First-principles data

DFT-r2SCAN run on monoclinic Ba2 Co1 O5 Y1 (P21/c) finished: rigidity modulus = 39 GPa, tensile modulus = 103 GPa
DFT-HSE06 run on tetragonal Cd1 S2 Zn1 (P-4m2), neutral v(S), under sulfur-rich conditions finished: E_form = 3.03 eV
a search for surface states (r²SCAN) run on tetragonal Ba1 N1 O2 Ta1 (P4/mmm) (remark: the crystal distorts in a learned potential) finished: theoretical intrusion of empty surface bands into the bulk gap = 0.00 eV, theoretical band gap narrowing due to occupied surface states = 0.00 eV, theoretical energy range of the band gap covered by surface states = 0.00 eV
r²SCAN+rVV10 run on rhombohedral La3 O6 Sc1 (R-3) finished: vertical energy gap from the conduction band edge to the next band up = 0.21 eV, smallest energy separation to the next band among states near the valence band maximum = 0.00 eV, hole effective mass in the lightest direction = 5.39 m_0, maximum eigenvalue of the hole effective-mass tensor = 5.93 m_0, energy separation between the VBM and the opposite-spin valence band edge = 0.00 eV, energy separation to the next band at the valence band maximum = 0.17 eV
r²SCAN+rVV10 run on rhombohedral Bi1 S6 Sb3 (R3m) finished: density ρ = 5.13 g/cc, energy relative to competing phases = 69 meV per atom, atomisation energy per atom = 3.22 eV/atom
r²SCAN+rVV10 run on rhombohedral B2 O6 Pb1 Sn1 (R-3) finished: formation energy = -2.19 eV/atom
DFT-r2SCAN run on orthorhombic O5 S1 Ti1 (Pna21) finished: volume = 13.3 Å³ per atom; vs measured: O5 S1 Ti1 (Pnma): volume = 12.95 Å³/atom (298 K, diffraction)
HSE06+D3 run on hexagonal CdTe (P63mc) finished: net magnetic moment μ = 0.00 Bohr magnetons per atom
G₀W₀@r²SCAN run on Ga7BN8 (Cm) finished: one-shot GW band gap = 3.73 eV
DFT-HSE06 run on Na2UO4 (Pbam) finished: volume = 14.0 Å³ per atom; vs measured: Na2UO4 (Pccn): volume = 14.49 Å³/atom (diffraction)
a learned potential, on slabs that it relaxed and DFT didn't run on ζ-Ti4N3 finished: area-weighted surface energy of the Wulff shape (MLIP-relaxed slabs, no DFT relaxation) = 2.11 J/m², relative area of the predominant {hkl} family on the equilibrium crystal shape (ECS), from MLIP-optimized slabs without DFT reoptimization = 87 %, Wulff shape flatness (MLIP-relaxed slabs, no DFT relaxation) = 1, elongation of the equilibrium crystal shape from slabs relaxed with a machine-learned potential rather than DFT = 1.02, Wulff shape sphericity (MLIP-relaxed slabs, no DFT relaxation) = 0.83
r²SCAN+rVV10 run on TiSCl (Pmmn) finished: density ρ = 3.17 g/cc, atomisation energy per atom = 4.87 eV/atom